DFT results

1. C40 TaGe2 (space group P6_422): r2SCAN mass per unit volume 11.26 g/cm³, mean NN distance 2.659 angstrom, unit-cell parameter a 4.971 angstrom, cell length c 6.742 angstrom, mean nearest-neighbour (NN) distance of germanium for a coordination number of 14 2.948 angstrom; vs measured: density 11.392 g/cm³ (CrSi2 type, X-ray density), a = 4.938, c = 6.73 Å (diffraction)
2. ordered Hf2CoNiSi2.5Ge1.5 (space group Cm): r2SCAN mass per unit volume 9.443 g/cm³, mean NN distance 2.426 angstrom, unit-cell parameter a 10.63 angstrom, unit-cell parameter b 7.656 angstrom, cell length c 6.277 angstrom, interaxial angle β in the conventional cell 115.9 deg
3. monoclinic LaS2: HSE06 mass per unit volume 4.878 g/cm³, mean NN distance 2.618 angstrom, unit-cell parameter a 8.167 angstrom, unit-cell parameter b 4.132 angstrom, cell length c 8.192 angstrom, interaxial angle β in the conventional cell 90.13 deg; vs measured: LaS2 (cubic): density 4.9 g/cm³ (theoretical density)
4. La2Si2O7 (space group P4_32_12): r2SCAN mass per unit volume 4.838 g/cm³, mean NN distance 1.759 angstrom, unit-cell parameter a 6.970 angstrom, cell length c 12.60 angstrom, mean nearest-neighbour (NN) distance of lanthanum for a coordination number of 7 2.500 angstrom; vs measured: La2Si2O7 (type G (pseudo-orthorhombic, P21/n), P21/c): density 4.61 g/cm³ (powder, 293 K, pycnometer)
5. A15 Cr3Si: r2SCAN mass per unit volume 6.833 g/cm³, mean NN distance 2.302 angstrom, unit-cell parameter a 4.472 angstrom, mean nearest-neighbour (NN) distance of chromium for a coordination number of 14 2.599 angstrom; vs measured: density 6430 kg/m³, or 6.43 g/cm³ (A15), a = 4.564 Å (A15, X-ray diffraction)
6. NaCN (space group Pnma): PBEsol mass per unit volume 1.033 g/cm³, mean NN distance 1.592 angstrom, unit-cell parameter a 9.857 angstrom, unit-cell parameter b 4.297 angstrom, cell length c 7.441 angstrom, mean nearest-neighbour (NN) distance of sodium for a coordination number of 4 2.454 angstrom; vs measured: NaCN (cubic, Fm-3m): density 1.6 g/cm³
7. Sn2In6Ag2Au3Cu3 (space group Fmm2): r2SCAN mass per unit volume 9.999 g/cm³, mean NN distance 2.736 angstrom, unit-cell parameter a 7.145 angstrom, unit-cell parameter b 8.694 angstrom, cell length c 20.57 angstrom, mean nearest-neighbour (NN) distance of gold for a coordination number of 9 2.907 angstrom
8. Sn2TaS3Te2Se (space group Cm): r²SCAN+D3(BJ) mass per unit volume 5.913 g/cm³, mean NN distance 2.610 angstrom, unit-cell parameter a 14.27 angstrom, unit-cell parameter b 3.675 angstrom, cell length c 9.428 angstrom, interaxial angle β in the conventional cell 105.4 deg